Calculated properties

We ran r2SCAN on anatase TiO2 [I41/amd] (under biaxial strain of -3% in the (100) plane) and found that its V/N is 11 Å^3/atom. In the lab, unstrained TiO2 (I41/amd) shows a volume of 11.35 Å³/atom (298 K, diffraction).

We ran PBEsol on In3NP2 [Pm] (under biaxial strain of -2.4% in the (001) plane) and found that its calculated E_gap is 0.0 eV.

We ran LDA on WNb [Cmmm] and found that its mean density of states in a window of roughly ±0.2 eV centred on EF is 0.636 states/eV per atom and its average Fermi velocity is 7.406 10⁵ m/s.

When ordered Ga0.5Al1.5O3 [R3] (under +4.5% shear between [11-20] and [1-100]) is calculated with MACE-MPA-0 (machine-learned potential), the strain energy is 7.566 meV atom⁻¹ and the shearing stress (τ) is 5.964 GPa.

We ran EAM (force field) on ordered W0.6Mo0.4 [C2/m] (under +1.5% shear between [001] and [010]) and found that its strain energy is 1.541 meV atom⁻¹ and its shearing stress (τ) is 2.075 GPa.

When Bi2RuTiO6 [Pmm2] is calculated with PBE, the ΔEf is -1.4 eV per atom.

We ran PBEsol on In2AlP2As [Imm2] (-2% uniaxial strain along [010]) and found that its electron band mass is 0.08 m_e.

We ran PET-OMAD-S (machine-learned potential) on ordered Mg0.25Zn0.75O [P3m1] (under biaxial strain of +1% in the (0001) plane) and found that its strain energy is 1.538 meV atom⁻¹ and its half-trace of the in-plane stress tensor (compression negative) is 2.043 GPa.

We ran PBE+U on K4CoSi2O7 [P-1] and found that its net magnetization is 0.2 μ_B/atom.

When L12 Fe3Pd [Pm-3m] (P = 3 GPa) is calculated with PBEsol, the calculated E_gap is 0.0 eV.

When Zn3SSeTe [P3m1] (under biaxial strain of +1.5% in the (0001) plane) is calculated with Stillinger-Weber (force field), the V/N is 24 Å^3/atom.

We ran PBE on ScCu3Ga2O6 [C2/m] (remark: doubtful) and found that its directionally averaged hole effective mass (harmonic mean) is 4.610 m_e.

We ran PBE+rVV10L on 1T-RhTe2 [P-3m1] (+2.4% biaxial strain in the (0001) plane) and found that its calculated E_gap is 0.0 eV. When unstrained RhTe2 (phase not stated) is measured, the band gap is 0 eV (a metal, no gap).

We ran PBEsol on PdCoGaAl [P4mm] (at 6 GPa) and found that its ΔV/V is -3.048 %.

When AuIn2Bi2 [I4mm] is calculated with LDA, the mean density of states in a window of roughly ±0.2 eV centred on EF is 0.529 states/eV per atom.

When RuCoPtSi6 [P3m1] is calculated with r2SCAN (remark: doubtful: it includes the strain energy of another functional's geometry), the ΔEf is -0.4 eV per atom.

We ran r2SCAN on PbSnAs2 [R3m] and found that its calculated E_gap is 0.4 eV.

We ran revPBE+D3(BJ) on wurtzite GaP [P63mc] (at the lattice parameters of AlP) and found that its Hill shear modulus is 49.49 GPa, its Young's modulus (Voigt–Reuss–Hill average) is 126.8 GPa, its elastic constant C11 is 169.1 GPa, its elastic constant C12 is 68.11 GPa and its elastic constant C13 is 48.75 GPa. In experiments on unstrained GaP (F-43m), the shear modulus is 55.3 GPa (isotropic average of measured elastic constants) and the Young's modulus is 140 GPa.

We ran SevenNet-0 (machine-learned potential) on rutile MgF2 and found that its lowest zone-center optical phonon frequency (negative if imaginary) is 99.53 cm⁻¹.

When PbBi2RuO6 [Pmm2] is calculated with PBEsol, the V/N is 16 Å^3/atom.

We ran PBEsol on NaLaZn2Cd2P4 [Pm] (ε_[010] = +3%, uniaxial) and found that its unit-cell edge length a is 6.940 Å, its unit-cell edge length b is 4.282 Å, its c-axis lattice parameter is 7.105 Å, its D_calc is 5.044 g/cm3, its average distance from each atom to its closest neighbor is 2.591 Å and its shortest bond length from Cd to its first coordination sphere is 2.536 Å.

When Mn4O5 [Cmcm] is calculated with PBEsol (remark: not the ground state), the net magnetization is 1.9 μ_B/atom.

We ran PET-OMAD-S (machine-learned potential) on Ga3PAs2 [P3m1] and found that its Hill shear modulus is 38.69 GPa, its Young's modulus (Voigt–Reuss–Hill average) is 97.64 GPa, its elastic constant C11 is 128.6 GPa, its elastic constant C12 is 42.72 GPa, its elastic constant C13 is 33.93 GPa and its elastic constant C33 is 136.7 GPa.

When TaNbC2 [P-6m2] is calculated with PBEsol, the ΔEf is -0.4 eV per atom.

When RhCo2Ni [Pmm2] (ε_[010] = -1.2%, uniaxial) is calculated with PET-OMat-S (machine-learned potential), the V/N is 12 Å^3/atom.

We ran PBEsol on MnCoPdNi [Pmmm] (under biaxial strain of +0.5% in the (001) plane) and found that its net magnetization is 1.4 μ_B/atom.

When In4Al4NP7 [Cm] (at the lattice parameters of Ga4Al4NP7) is calculated with PBE+D3(BJ) (remark: doubtful: the gap is so narrow that the bands may be crossed or inverted), the calculated E_gap is 0.1 eV.

When NiFe [Pm-3m] is calculated with r2SCAN, the V/N is 11 Å^3/atom. In experiments on NiFe (P4/mmm), the volume is 11.49 Å³/atom (diffraction).

We ran HSE06@PBE on zinc-blende GaN [F-43m] and found that its calculated smallest direct gap is 3.022 eV. Experimentally, it has a band gap of 3.3 eV (zincblende, 0 K, direct).

We ran PET-OMat-S (machine-learned potential) on Fe2Co3Ni3 [P-4m2] and found that its Hill shear modulus is 87.08 GPa, its Young's modulus (Voigt–Reuss–Hill average) is 224.1 GPa, its elastic constant C11 is 235.8 GPa, its elastic constant C12 is 135.6 GPa, its elastic constant C13 is 149.4 GPa and its elastic constant C33 is 237.7 GPa.

When ordered Cd0.125Zn0.875S [P3m1] (under +1.8% shear between [0001] and [1-100]) is calculated with PBE, the strain energy is 0.543 meV atom⁻¹ and the shearing stress (τ) is 0.461 GPa.

When Sc3In2N5 [I4/mmm] is calculated with LDA (remark: doubtful: the gap is so narrow that the bands may be inverted), the directionally averaged hole effective mass (harmonic mean) is 0.523 m_e.